Computed values

Crystal; Space group; Case; Theory; Remark; Result; expt.
BN; Fmm2; free-standing 2D crystal, 3-layer stack; rev-vdW-DF2; -; reciprocal of the direction-averaged inverse hole effective mass 0.694 m_e; -
Sb2SeTe2; Cm; free-standing 2D crystal, number of layers: 1; rev-vdW-DF2; doubtful; ionization potential (IP) 5.35 eV; -
Hf3S4Se2; C2/m; free-standing 2D crystal, 2-layer stack; PBE+D3(BJ); -; "average nearest-neighbour interatomic distance 2.558 Å; thickness excluding van der Waals radii 9.207 Å; average spacing between neighboring layers 5.930 Å"; -
I-Cu2WS4; -; -; r2SCAN+D3(BJ); -; volume 20.9 Å³/atom; -
GeSb2Te4(10-11) surface; R-3m; film thickness 7.3 Å; PET-OMat-S (machine-learned potential); -; surface energy per unit area 0.16 J m⁻²; -
polar orthorhombic ZrO2(010) surface; -; film thickness 10.1 Å; GGA-PBEsol; -; ionization potential (IP) 7.08 eV; -
TlBiTe2; R-3m; (11-20) surface, 9.0 Å film; HSE06@PBE; -; electron affinity (EA) 3.67 eV; -
W2MoS5Se; -; neutral S vacancy (site 3 of 5) in a sheet, 27-atom cell; r²SCAN; doubtful; electron affinity (EA) 4.85 eV; -
HfSnGe2O8; I-4; Vac_{O}^× center (2-fold site), cell size N_atoms = 24; PBE0; -; "calculated maximum bandgap in the neighbourhood of the Fermi energy 3.389 eV; calculated occupied-unoccupied gap 3.389 eV"; -
CdCr2Se4; I4_1/amd; Ti_{Cr} center, 1 out of 8; PBE0; -; "calculated occupied-unoccupied gap 1.822 eV; net spin magnetization integrated over the cell 22 μ_B; maximum local spin moment 3.251 μ_B"; -
ZrSb; -; slab cut parallel to the (001) plane, thickness ≈ 8 Å, Ga substituted for the outermost Sb; GGA-PBEsol; -; electron work function 3.66 eV; -
BaMn2Sb2(101) surface; I4/mmm; film thickness 4.2 Å; DFT-LDA; not the ground state; calculated band-gap energy 0.00 eV; bulk BaMn2Sb2 (tetragonal ThCr2Si2-type, I4/mmm): band gap 0.41 eV (four-probe electrical resistivity)
MnSeO4; Cmcm; Mn_{Se}^× center, cell size N_atoms = 36; r2SCAN+rVV10; not the ground state; "net spin magnetization integrated over the cell 31 μ_B; maximum local spin moment 3.953 μ_B"; -
GaAlInN3(11-20) surface; P3m1; film thickness 7.6 Å; PET-OMat-S+D3(BJ) (machine-learned potential); -; surface energy per unit area 2.19 J m⁻²; -
ordered CdSe0.75Te0.25; P3m1; Sb_{Cd} center (site 2 of 4), 1 out of 16; BLYP+D3(BJ); doubtful: the moment doesn't fit the electron count, so bands are partly filled on this k-mesh; "net spin magnetization integrated over the cell 0.554 μ_B; maximum local spin moment 0.241 μ_B"; -
AlB2-type HfB2; P6/mmm; (11-20) surface, 6.3 Å film; vdW-DF; doubtful: it includes the strain energy of another functional's geometry; surface energy per unit area 3.39 J m⁻²; -
TiMoN; I41md; (110) surface, 4.4 Å film; PET-MAD-S 1.6 (machine-learned potential); -; surface energy per unit area 3.12 J m⁻²; -
ordered Hf0.5Ti0.5NiSn; Pmn2_1; -; r²SCAN; doubtful; average electron effective mass 0.66 m_e; -
BAl4As3Sb2; Cm; -; GGA-PBEsol; -; calculated band-gap energy 0.00 eV; -
awaruite (Ni3Fe); -; (111) facet, film thickness 4.0 Å; GGA-PBEsol; -; net magnetic moment μ 1.17 μ_B/atom; -
hexagonal La2O2S; -; Vac_{S}^× center, 30-atom cell, chemical potentials of the pure elements; r²SCAN; doubtful: it includes the strain energy of another functional's geometry; formation enthalpy 5.34 eV; -
Ta4SiC3; Pm-3m; -; GGA-PBE; -; K0 258 GPa; -
Ge5Si2C(11-20) surface; P3m1; film thickness 7.5 Å; GGA-PBEsol; -; "average nearest-neighbour interatomic distance 2.233 Å; extent of the slab's atomic coordinates along the surface normal 7.038 Å; shortest nearest-neighbor distance 1.848 Å"; -
ordered Hf0.5Ti0.5O2(110) surface; I4_1md; film thickness 7.1 Å; HSE; -; calculated band-gap energy 4.23 eV; Hf0.5Ti0.5O2 (orthorhombic, Pbcn): optical gap 3.42 eV (film, as deposited, indirect allowed transition, XPS Hf:Ti 0.48:0.52, optical absorption)
ordered Rb0.5K0.5H; R-3m; -; r²SCAN; doubtful: it includes the strain energy of another functional's geometry; heat of formation -0.27 eV/atom; -
YAlN2; R-3m; Zn_{Y} center, 1 out of 7; GGA-PBEsol; doubtful; "net spin magnetization integrated over the cell 0.478 μ_B; maximum local spin moment 0.046 μ_B"; -
MgZn4O5; R-3m; -; HSEsol; -; "calculated maximum bandgap in the neighbourhood of the Fermi energy 3.103 eV; calculated occupied-unoccupied gap 3.103 eV"; Mg0.2Zn0.8O (wurtzite, P63mc): band gap 3.58 eV (film, 300 K, UV-Vis transmittance and reflectance)
ordered ScCoSn0.5Si0.5; Fmm2; -; DFT-LDA; -; "density of states N(E) averaged over approximately EF ± 0.4 eV 0.939 states/eV per atom; maximum local spin moment 0.000 μ_B"; -
Ti2GaAl; Pmmm; (110) surface, 4.6 Å film; PET-MAD-S 1.6 (machine-learned potential); -; surface energy per unit area 1.86 J m⁻²; -
ordered Cd0.5Zn0.5Se; P3m1; Vac_{Cd}^× center (site 1 of 2), cell size N_atoms = 32; GGA-PBEsol; -; "average nearest-neighbor outward relaxation at the defect site -0.272 Å; largest displacement magnitude among host-lattice atoms 0.279 Å"; -
AuIn; Pm; -; GGA-PBEsol; -; heat of formation -0.14 eV/atom; AuIn (phase not stated): formation enthalpy -10.8 kcal/mol, or -0.234 eV/atom (298.15 K)
BiSb3SeTe5; Cm; I substituting for Se, 1 in 4; r2SCAN+D3(BJ); -; ΔE_sub 0.75 eV; -